Compound	Space group	System	Method	Remark	Result	experimental value
monoclinic Hf₂PdSi₂	C2/m	-	r2SCAN-L	doubtful: it includes the strain energy of another functional's geometry	E_form -0.8 eV/atom	-
orthorhombic Ba₂Ta₅Nb₃O₁₂	Fmmm	-	TM	doubtful: it includes the strain energy of another functional's geometry	E_form -2.5 eV/atom	-
hexagonal Hf₅Ge₃N	P6₃/mcm	v_Ge⁰, 36-atom cell, from the pure elements	DFT (PBEsol)	-	formation energy 3.7 eV	-
Ga2AsSb	P1	Sn substituting for As (site 2 of 2), 1 in 8	HSE06 hybrid DFT	-	computed max. energy gap near EF 0.548 eV; computed HOMO-LUMO gap 0.000 eV	undoped GaAs0.5Sb0.5 (alloy, F-43m): band gap = 0.81 eV
orthorhombic YAl	Cmcm	(001)-oriented surface, 11.0 Å film	HSE06 hybrid DFT	-	computed band gap Eg 0.0 eV	-
Y3PdZn3Ge2	P-62m	(10-10) surface, 17.8 Å film	r2SCAN+D3(BJ)	-	DOS within ~0.2 eV of EF 0.410 states/eV per atom	-
ReCr2O6	P42/mnm	-	vdW-DF-C09	-	maximum site-projected spin moment 2.663 μ_B	ordered moment = 1.63 μB (for Cr, 2 K, neutron powder diffraction)
monoclinic Ni₉Hf₇Ti₂	Cm	-	MACE-MPA-0 (machine-learned potential)	-	maximum zone-centre phonon frequency ω_max of the modelled cell 191.6 cm^-1	-
Rh2O3(II)-type aluminum(III) oxide	-	Mo_Al, 6.25% Mo	HSE06 hybrid DFT	doubtful: differences from other cells or methods may come from unequal k-meshes, smearings or other settings	maximum site-projected spin moment 1.838 μ_B	-
wurtzite magnesium telluride	-	Ge_Te, 1 in 18	r2SCAN meta-GGA	-	cell parameter a 4.579 angstrom; unit-cell edge length c 7.416 angstrom; mean dopant–neighbour distance over the 4 closest atoms 2.738 angstrom; relative variation of the volume per atom -0.460 %	-
triclinic InAl₃AsSb₃	P1	-	r2SCANh	-	computed max. energy gap near EF 1.125 eV; computed HOMO-LUMO gap 1.125 eV	-
monoclinic ordered Sn₀.₂Si₀.₈	Cm	Sn_Si⁰ (site 4 of 5), 30-atom cell	HSE06 hybrid DFT	-	computed max. energy gap near EF 0.613 eV; computed HOMO-LUMO gap 0.613 eV	-